Task: estimate the DFT (PBEsol) result for NiVSi (space group No. 216).
Answer: mean atomic volume 13.3 Å^3/atom

Q: What does DFT (PBE) give for NiAs-type platinum monobismuthide?
A: The mean atomic volume is 23.6 Å^3/atom.
As measured, PtBi (P63/mmc) has a volume of 22.13 Å³/atom (diffraction).

Task: estimate the DFT (PBEsol) result for Zn2Sn3O8 (space group C2/m) (remark: doubtful).
Answer: directionally averaged hole effective mass (harmonic mean) 2.442 m_0

Task: estimate the PET-OMat-S (machine-learned potential) result for Al4PBi2Sb (space group Pmm2).
Answer: mean atomic volume 29.0 Å^3/atom